Cs2TlBiF6 (Fm-3m): calculated and measured properties

Lattice constant a: calculated: LDA 9.521 Å; PBE 9.952 Å | measured: 9.727 Å (diffraction)
Volume: calculated: PBE 24.64 Å³/atom; r2SCAN+rVV10 22.87 Å³/atom; r2SCAN 23.46 Å³/atom; PBEsol 23.66 Å³/atom; HSE06 24.25 Å³/atom; SevenNet-l3i5 (machine-learned potential) 24.68 Å³/atom; PET-OMAD-S (machine-learned potential) 23.16 Å³/atom; LDA 21.58 Å³/atom; AM05 23.89 Å³/atom; PET-OMat-S (machine-learned potential) 24.63 Å³/atom | measured: 23.01 Å³/atom (diffraction)